First-principles data

* SrCaIr$_3$Rh in No. 166: PET-MAD-S 1.6 (machine-learned potential) average volume per atom 18 Å3/atom
* In$_4$GaP$_5$ in No. 82, at the lattice parameters of In$_4$GaAs$_5$: DFT (r2SCAN) calculated E$_g$ 0.6 eV [measured: unstrained Ga0.2In0.8P (alloy, F-43m): band gap = 1.54 eV (single crystal, 300 K, direct, absorption)]
* HfSnSi$_2$O$_8$ in No. 119: DFT-PBEsol hole effective mass m$_h$* harmonically averaged over directions 2.230 m₀, Voigt–Reuss–Hill shear modulus 99.88 GPa, aggregate Young's modulus Y (VRH) 259.8 GPa, stiffness matrix element C11 398.9 GPa, stiffness matrix element C12 63.43 GPa
* Pt$_5$InGe in No. 123, (001) plane strained biaxially by +0.75%: DFT-PBEsol calculated E$_g$ 0.0 eV
* Ga5Al3Sb8 in R3m: TASK calculated direct band gap 1.013 eV
* C6HF5O in Cc, -1% uniaxial strain along [100]: PET-OMat-S+D3(BJ) (machine-learned potential) E$_{strained}$ − E$_{unstrained}$ 0.024 meV/atom, applied uniaxial stress (σ > 0 for tension) -0.088 GPa
* Be$_5$Fe in No. 216, without spin polarization: DFT-PBEsol lattice constant a 5.772 Å, ρ$_{calc}$ 3.486 g cm⁻³, average nearest-neighbor distance ⟨d$_{NN}$⟩ 2.144 Å [measured: Be5Fe (UNi5 type, F-43m): a = 5.884 Å; Be5Fe (phase not stated): density = 3.289 g/cm³ (X-ray density)]
* SrScF$_5$ in No. 71: PET-MAD-S 1.6 (machine-learned potential) compression modulus 70 GPa
* ordered Rb2Zn0.5Cd0.5Si0.5Sn0.5 in Cm: DFT-PBEsol ΔH$_f$ -0.1 eV per atom
* TaO$_2$ in No. 14: hybrid DFT (HSE06) calculated E$_g$ 0.9 eV [measured: TaO2 (P42/mnm): band gap = 0.3 eV (film, spectroscopic ellipsometry)]
* MgZnC in No. 131: PET-OMat-S (machine-learned potential) energy relative to the F$\bar{4}$3m ordering 76.17 meV/atom
* Ag2AuSb4 in C2/m: optB88-vdW electronic density of states near the Fermi level (within about 0.2 eV) 0.492 states/eV per atom
* AlIn$_2$GaP$_3$Sb in No. 6, (001) plane strained biaxially by -0.8%: B3LYP calculated E$_g$ 1.5 eV
* Hf$_3$Ru$_4$Zn in No. 166: DFT-PBEsol ΔH$_f$ -0.6 eV per atom
* Fr2PdF6 in Fm-3m: DD-PBE0 calculated direct band gap 7.720 eV
* WMo$_3$VC$_5$ in No. 38, under uniaxial strain of -1% in the [001] direction: DFT-PBEsol average volume per atom 10 Å3/atom